crystal	space group	case	theory	remark	result	measured
orthorhombic CaCdZn	Ima2	(010) face, slab thickness = 8.0 Å	PBE	-	computed band gap 0.00 eV	-
orthorhombic nickel monosilicide	Pnma	(100) face, slab thickness = 5.1 Å	PBEsol	-	surface energy 2.40 J/m2	-
B2NP	R3m	neutral B vacancy (next to 3 N and 1 P), 28-atom cell	mBJ	-	computed widest gap near the Fermi level 0.925 eV; computed gap between filled and empty levels 0.000 eV	-
Tl2O3	R-3c	neutral Tl interstitial, 30-atom cell	r2SCAN	-	computed gap between filled and empty levels 0.000 eV	-
Bi₂SbAsSe₃Te₃	-	nanosheet	HSEsol	doubtful	electron affinity 4.74 eV	-
monoclinic HfZrTi₂Se₈	P2/m	nanosheet, 2 ML	PBE+D3(BJ)	-	work function 5.34 eV	-
monoclinic YSc₂N₃	C2/m	-	WC	doubtful: the gap is so narrow that the bands may be crossed or inverted	computed band gap 0.02 eV	-
CoFe	-	(110) surface slab, ≈10-Å-thick layer	PBE	doubtful	spin polarisation near the Fermi level -46.41 %	-
Hf2SSe2Te	-	sheet	r2SCAN	-	computed band gap 0.47 eV	-
2-manganese tetraphosphide	P1̄	-	PBE	-	lattice constant a 5.121 Å; lattice constant b 5.847 Å; lattice constant c 5.877 Å	a = 5.861, b = 5.104, c = 5.836 Å (diffraction, on the paper's own axes)
monoclinic ordered Sb₂Se₁.₅Te₁.₅	Cm	nanosheet, 2 ML	HSE06+D3(BJ)	doubtful	electron affinity 4.93 eV	-
trigonal Pt₂Si₃C₃Sn₂	P3m1	-	PBE	-	density of states within about 0.4 eV of the Fermi level 0.258 states/eV per atom	-